Calculated properties

Formula  Symmetry  System  Functional  Result  expt.
orthorhombic Ti2WHfSi4  Pmm2  at 9 GPa  HSE06  volume per atom 14.6 Å³ per atom  -
hexagonal diamond silicon  -  -  modified Tersoff (force field)  volume per atom 20.0 Å³ per atom  Si (Fd-3m): volume 20.02 Å³/atom (298 K, diffraction)
HfWV2Si4  Pmm2  -  r²SCAN  bulk modulus B 172 GPa  -
MgLa2ZrO6  R-3  -  GAM  E_form -2.88 eV/atom  -